DFT results

Within CHGNet 0.3.0 (machine-learned potential), TiNbVN3 [P3m1] is found to have a V/N of 9.9 Å3/atom.
hexagonal TaTe2 [P63/mmc] was studied in LDA, where its density of electronic states g(E) within roughly 0.4 eV on either side of the Fermi level equals 0.579 states/eV per atom.
triclinic ordered Sb2Se1.5Te1.5 [P-1] was studied in PET-OMat-S+D3(BJ) (machine-learned potential), where its formation energy from the elements equals -0.19 eV per atom.
Within r2SCAN, cubic LaPbAlNbO6 [F-43m] (at 20 GPa) is found to have a density of electronic states g(E) within roughly 0.2 eV on either side of the Fermi level of 0.474 states/eV per atom.
Within PET-OMat-S (machine-learned potential), orthorhombic Ta2O5 [Pmmn] (+2.25% biaxial strain in the (001) plane) is found to have a V/N of 14.7 Å3/atom. Measurements on unstrained Ta2O5 (Pmmm) find a volume of 12.73 Å³/atom (diffraction).
rhombohedral Li8HfO6 [R-3] was studied in PBEsol, where its V/N equals 8.7 Å3/atom.
trigonal CdSiBi2 [P3m1] was studied in MACE-MPA-0 (machine-learned potential), where its elastic stiffness c44 equals 4.02 GPa, its Poisson's ratio (Voigt–Reuss–Hill average) equals 0.465, its longitudinal sound velocity vl (polycrystalline) equals 2.231 km s⁻¹, its S-wave velocity of the polycrystalline material equals 0.569 km s⁻¹ and its elastic Debye temperature θD equals 58.81 K.
monoclinic Ge11C3 [Cm] was studied in PET-OMAD-S (machine-learned potential), where its V/N equals 17.4 Å3/atom.
A 2D sheet of WSeTe was studied in WC, where its valence band maximum below the vacuum level equals 4.74 eV.
NbMoTiVO8 [Cm] was studied in r2SCAN (remark: doubtful: it includes the strain energy of another functional's geometry), where its formation energy from the elements equals -2.63 eV per atom.
Within r2SCAN, hexagonal BN [P-6m2] is found to have a conduction-band effective mass of 0.79 m_0.
orthorhombic NiAuSn8 [C222] (-1.2% biaxial strain in the (100) plane) was studied in PBEsol, where its density of electronic states g(E) within roughly 0.2 eV on either side of the Fermi level equals 0.380 states/eV per atom, its strain energy per atom equals 2.680 meV atom⁻¹ and its mean in-plane stress σ∥ (positive = tensile) equals -1.475 GPa.
cubic LaAlO3 (-2% biaxial strain in the (111) plane) was studied in HSE03, where its computed minimum direct energy gap equals 4.678 eV. In the lab, unstrained LaAlO3 (R-3c) shows a band gap of 5.6 eV (single crystal, optical measurement).
orthorhombic HfZrN [Cmmm] (-1.6% biaxial strain in the (100) plane) was studied in PBEsol, where its cell parameter a equals 7.536 angstrom, its b lattice parameter equals 7.491 angstrom, its c-axis lattice parameter equals 3.195 angstrom, its density equals 10.45 g/cc, its nearest-neighbor distance averaged over all atoms equals 2.216 angstrom and its shortest center-to-vertex distance in the N coordination polyhedron equals 2.212 angstrom.
Within EAM (force field), monoclinic W2Mo5 [C2/m] (-1.5% uniaxial strain along [001]) is found to have a V/N of 15.7 Å3/atom.
Within SevenNet-l3i5 (machine-learned potential), InBiF4 [Cmmm] is found to have an isotropic shear modulus μ (Hill approximation) of 6.47 GPa and an E_VRH of 16.69 GPa.
Within MACE-MPA-0 (machine-learned potential), tetragonal Y2Ti2O3S3 [P-4m2] is found to have a V/N of 17.8 Å3/atom.
Within LDA, WMo3N2 [C2/m] (+1% biaxial strain in the (010) plane) is found to have a density of electronic states g(E) within roughly 0.4 eV on either side of the Fermi level of 0.568 states/eV per atom, a strain energy per atom of 4.258 meV atom⁻¹ and a mean in-plane stress σ∥ (positive = tensile) of 6.002 GPa.
Within r2SCAN, rhombohedral Sc2CaHfO6 [R-3] (at 3 GPa) (remark: doubtful) is found to have a conduction-band effective mass of 1.43 m_0.
alpha-cristobalite SiO2 (-1% uniaxial strain along [110]) was studied in PBE, where its mean lateral strain ε_lat equals 0.019 %.
tetragonal Ti3NbN4 [P4/mmm] (+2.4% uniaxial strain along [110], other dimensions held) was studied in SevenNet-l3i5 (machine-learned potential), where its strain energy per atom equals 8.321 meV atom⁻¹ and its σ_uniaxial (tensile > 0) equals 10.64 GPa.
Within r2SCAN, monoclinic ordered Ge0.125Si0.875 [Cm] (at 2 GPa) (remark: without LO-TO splitting) is found to have a maximum zone-center phonon frequency (no LO-TO splitting) of 521 cm^-1.
Within PBEsol, tetragonal ordered Sc0.5Al0.5N [P4/mmm] is found to have a computed minimum direct energy gap of 0.596 eV.
Ge3Si3N8 [R-3m] (+1.2% uniaxial strain along [1-100]) was studied in PBEsol, where its cell parameter a equals 5.700 angstrom, its c-axis lattice parameter equals 13.82 angstrom, its density equals 5.346 g/cc, its nearest-neighbor distance averaged over all atoms equals 1.841 angstrom, its shortest center-to-vertex distance in the N coordination polyhedron equals 1.777 angstrom and its maximum first-shell N–neighbour separation r_max equals 1.999 angstrom.
A sheet of SnGeSSe (+1% biaxial strain in its plane) was studied in LAK (remark: doubtful), where its valence band maximum below the vacuum level equals 4.80 eV.
monoclinic GeWO5 [Pm] was studied in MACE-MPA-0 (machine-learned potential) (remark: without LO-TO splitting), where its maximum zone-center phonon frequency (no LO-TO splitting) equals 863 cm^-1.
cubic LiIn2Sn [Fm-3m] was studied in MACE-MPA-0 (machine-learned potential) (remark: without LO-TO splitting), where its maximum zone-center phonon frequency (no LO-TO splitting) equals 163 cm^-1.
Within PBE, Pb2SbNbO6 [Amm2] is found to have a conduction-band effective mass of 0.57 m_0.
rhombohedral CrNbN2 [R-3m] was studied in r2SCAN (remark: doubtful: it relaxed to a cell whose proportions differ from the given one's by over 8%), where its magnetization M equals 0.61 μB per atom.
Within PBEsol, rhombohedral Zr5Al2C3 [R-3m] is found to have a cell parameter a of 3.301 angstrom, a c-axis lattice parameter of 51.42 angstrom, a density of 5.606 g/cc, a nearest-neighbor distance averaged over all atoms of 2.424 angstrom, a shortest center-to-vertex distance in the C coordination polyhedron of 2.239 angstrom and a maximum first-shell C–neighbour separation r_max of 2.366 angstrom.
Within r2SCAN, rhombohedral TaWMoN3 [R3] (+1.5% biaxial strain in the (0001) plane) is found to have a cell parameter a of 5.092 angstrom, a c-axis lattice parameter of 8.511 angstrom, a density of 13.11 g/cc, a nearest-neighbor distance averaged over all atoms of 2.201 angstrom, a shortest center-to-vertex distance in the W coordination polyhedron of 2.197 angstrom and a maximum first-shell W–neighbour separation r_max of 2.221 angstrom.
Within PBEsol, monoclinic CaCoSi2O6 [C2/c] (+2% uniaxial strain along [010], other dimensions held) is found to have a highest spin moment of any atom of 2.609 μ_B, a strain energy per atom of 1.864 meV atom⁻¹ and a σ_uniaxial (tensile > 0) of 3.166 GPa. In the lab, unstrained CaCoSi2O6 (C2/c) shows an ordered moment of 3.3 μB (for Co, neutron powder diffraction).